Calculated properties

When AlGaInSb3 in Imm2 is calculated with PW91, the mean atomic volume is 32.5 Å³ per atom. We ran PBEsol on Cu2CeSiGe in I4mm and found that its largest on-site spin moment is 0.224 μ_B. Experiment gives unstrained CaCN2 (R-3m) a highest zone-centre phonon of 2031 cm⁻¹ (powder, IR absorption). When CaCN2 in R-3m (+1.2% uniaxial strain along [11-20]) is calculated with PBE (remark: without LO-TO splitting), the maximum zone-center phonon frequency (no LO-TO splitting) is 2047 1/cm. We ran PBEsol on WZrBi2O8 in C2 (+2.4% isotropic strain within the (010) plane) and found that its mean atomic volume is 13.6 Å³ per atom. We ran PBEsol on CoBa2Si2O7 in P-42_1m (sheared by +1.5% between the [110] and [001] axes) and found that its largest on-site spin moment is 2.542 μ_B, its strain energy E_s is 0.448 meV atom⁻¹ and its tangential stress is 0.628 GPa. We ran r2SCAN on AuInK6S4 in R-3 (remark: doubtful: it includes the strain energy of another functional's geometry) and found that its E_form is -0.99 eV/atom. When Bi2Sn3 in Pn-3m is calculated with PBEsol, the mean atomic volume is 37.4 Å³ per atom. When NbV2TiO8 in Cmmm (-1% isotropic strain within the (001) plane) is calculated with PBEsol, the d_max from V to its first coordination shell is 1.975 Å and the (001) out-of-plane strain is 0.746 %. When B2NAs in P-3m1 (on the lattice of B2NP) is calculated with rVV10 (remark: doubtful), the mean distance to the closest neighbouring atom is 1.702 Å and the ⟨d_NN⟩ (As site, 3-fold coordination) is 2.131 Å. When CrCoCuGa in P4mm (at 12 GPa) is calculated with r2SCAN, the total magnetic moment per atom is 0.00 μB/atom. When Pt3Y (Pm-3m) is measured, the volume is 16.84 Å³/atom (diffraction). We ran PBE on AuCu3-type Pt3Y and found that its mean atomic volume is 17.5 Å³ per atom. We ran r2SCAN on ordered W0.75Mo0.25O3 in P4/mmm (remark: doubtful) and found that its hole effective mass m_h* harmonically averaged over directions is 1.710 mₑ.